First-principles data

We ran r2SCAN+rVV10 on AlSiCN (space group Pmn21) and found that its V/N is 10 Å3/atom.
We ran DFT-r2SCAN on BaCu₂Sb₂ (space group P4/nmm) and found that its incompressibility is 63 GPa.
We ran DFT-r2SCAN on Zn8OsTa7O28 (space group P1) and found that its formation energy per atom is -2.4 eV/atom.
We ran DFT-r2SCAN on ordered Cd₀.₅Zn₀.₅Te (space group I4̄2d) and found that its formation energy per atom is -0.6 eV/atom.
We ran DFT-PBEsol on Hf₂CuN (space group Cmcm) and found that its formation energy per atom is -1.0 eV/atom.
When Sr₅Au₂O₈ (space group I4/mmm) is calculated with DFT-r2SCAN, the calculated density is 7.06 g/cm3, the signed distance to the hull of all other phases (positive above) is -32 meV per atom and the energy of cohesion is 4.75 eV/atom.
We ran DFT-HSE06 on La₈Ga₇CrO₂₄ (space group P1̄) and found that its calculated density is 7.16 g/cm3 and its signed distance to the hull of all other phases (positive above) is 13 meV per atom.
When Hf₃Tc₂Pd (space group P4/mmm) is calculated with DFT-r2SCAN, the net magnetization is 0.0 Bohr magnetons per atom.
We ran r2SCAN+rVV10 on CaBiO₃ (space group P2₁/c) and found that its calculated density is 6.94 g/cm3, its signed distance to the hull of all other phases (positive above) is 18 meV per atom and its energy of cohesion is 4.72 eV/atom.
When CsVOF₄ (space group Pnma) is calculated with DFT-r2SCAN, the V/N is 17 Å3/atom. When CsVOF4 (Pnma) is measured, the volume is 17.43 Å³/atom (diffraction).
When In4Se3S2 (space group C2/m) is calculated with r2SCAN+rVV10, the average surface energy of the equilibrium crystal shape is 0.34 J/m2, the Wulff area fraction of the main facet family is 25 %, the Wulff shape flatness is 1.13, the elongation of the equilibrium morphology is 1.215, the sphericity (Wulff construction) is 0.90 and the energy of formation of a 5 nm nanocrystal is -0.536 eV/atom.
When Ti2SnO6 (space group P-31m) is calculated with G₀W₀@r2SCAN, before the exciton, the calculated G₀W₀ quasiparticle gap (excitonic effects neglected) is 3.62 eV.
When CuGaSnS₄ (space group P4₁22) is calculated with r2SCAN+rVV10, the incompressibility is 89 GPa.
We ran DFT-r2SCAN on Ba₂Au₂In (space group C2/c) and found that its net magnetization is 0.0 Bohr magnetons per atom.
We ran DFT-r2SCAN on the (111) facet of Rh₅CdGa₄ (space group P4/mmm) and found that its E_vac − EF is 4.7 eV.
When Ga₇Ti(BF₄)₈ (space group P1) is calculated with DFT-HSE06, the calculated Eg is 1.5 eV.